According to DFT (PBEsol), Ba2Zn2Sn (C2/c) has a DOS near E_F (about ±0.2 eV) of 0.691 states/eV per atom, a Hill shear modulus of 13.87 GPa, an E_Hill of 36.55 GPa, a Poisson's ratio (Voigt–Reuss–Hill average) of 0.318, an isotropic aggregate V_P of 2.945 km/s and a transverse elastic wave velocity in the polycrystal of 1.521 km/s.

According to rVV10, triclinic C18H12ClN3O3 (P-1) (at 8 GPa) has a calculated E_g (direct) of 1.927 eV.

According to vdW-DF3-opt1, rhombohedral O2Y3 (R-3m) has a calculated band gap of 0.0 eV.

According to MN12-SX, K2CdZnF6 (Fm-3m) has a calculated E_g (direct) of 5.364 eV.

According to vdW-DF2, orthorhombic Br2Cl2Li2Mg (Cmmm) has a Debye temperature from elastic constants of 234.8 K.

At the DFT-LDA level, C4H10F4SiS2 (P21/c) shows a formation energy from the elements of -1.0 eV atom⁻¹.

When unstrained Li3PO4 (Pnma) is measured, the optical gap is 8.37 eV (single crystal, 78 K, optical absorption edge at K = 100 cm-1). According to AM05, γ-lithium orthophosphate (+3% biaxial strain in the (010) plane, other dimensions held) has a calculated band gap of 5.8 eV.

At the HSE06+D3(BJ) level, monoclinic C2H8IN (C2/m) (at 3 GPa) (remark: without LO-TO splitting) shows a highest phonon wavenumber at q = 0 (without LO–TO splitting) of 3197 1/cm.

At the DFT (PBEsol) level, Pb2Ti2O5 (Pmmm) shows a DOS near E_F (about ±0.2 eV) of 0.304 states/eV per atom.

According to PBEsol+DMFT, Mn2RuGa (P4/mmm) (at 2 GPa) has a largest persistent d-electron local moment in the paramagnet of 3.195 μ_B and a largest equal-time local magnetic moment of any d shell of 3.438 μ_B.

At the r2SCAN meta-GGA level, cubic GeTa7 (Pm-3) shows a density ρ of 15.65 g cm⁻³, a mean distance to the closest neighbouring atom of 2.664 Å, a lattice constant a of 5.218 Å and a mean first-shell distance ⟨R⟩ for the Ta site of 3.017 Å.

According to r2SCAN meta-GGA, tetragonal copper niobium sulfide (Cu3NbS4) (I-42m) (on the lattice of Cu3NbSe4) has a Hill shear modulus of 21.96 GPa, an E_Hill of 54.12 GPa, an elastic constant C11 of 57.45 GPa, an elastic constant C12 of 21.02 GPa and an elastic constant C13 of 21.78 GPa.